Formula & Symmetry & System & Method & Remark & Result & experimental value \\
\hline
W-Cu-Al compound W$_4$CuAl$_5$ & P4/mmm & - & PBEsol & - & K$_0$ 164 GPa & - \\
CsKTe (cesium potassium telluride) & P4$_2$/mmc & - & PBEsol+D3(BJ) & - & electron effective mass 0.31 m_0 & - \\
herzenbergite (stannous sulfide) & - & +2.4% (010) biaxial strain, out-of-plane dimension fixed & HSE06 & - & computed E$_g$ (direct) 1.952 eV & unstrained SnS (orthorhombic puckered-layer (Pmcn), Pnma): smallest direct gap 1.28 eV (300 K, polarized reflection/transmission) \\
Cd-Ag compound Cd$_3$Ag & Cmmm & - & r²SCAN & - & density of electronic states g(E) within roughly 0.2 eV on either side of the Fermi level 0.289 states/eV per atom; average Fermi velocity 11.45 10⁵ m/s & - \\
La-Cu-In compound La$_4$CuIn$_3$ & Pmm2 & uniaxially strained by -0.5% along [010] & r2SCAN+D3(BJ) & - & average volume per atom 30.4 A^3/atom & - \\
Na$_2$Mg$_2$PBi & P4mm & - & PET-MAD-S 1.6 (machine-learned potential) & - & lowest optical-branch frequency at the BZ center (negative for an imaginary mode) 67.92 cm-1 & - \\
BaAgZn2 & Fm-3m & - & HSE06 & doubtful: it includes the strain energy of another functional's geometry & formation energy from the elements 0.00 eV atom⁻¹ & - \\
Cd-La-In compound Cd$_2$La$_3$In & P4/mmm & - & r²SCAN & - & polarization-averaged intraband plasma energy 3.294 eV; in-plane Drude plasma frequency 3.205 eV; Drude plasma frequency for light polarized along c 3.467 eV; product of resistivity and electron mean free path, averaged over directions 16.89 10⁻¹⁶ Ω m²; ρ$_{0λ}$ within the basal plane 16.58 10⁻¹⁶ Ω m²; product of resistivity and electron mean free path along the c direction 17.55 10⁻¹⁶ Ω m² & - \\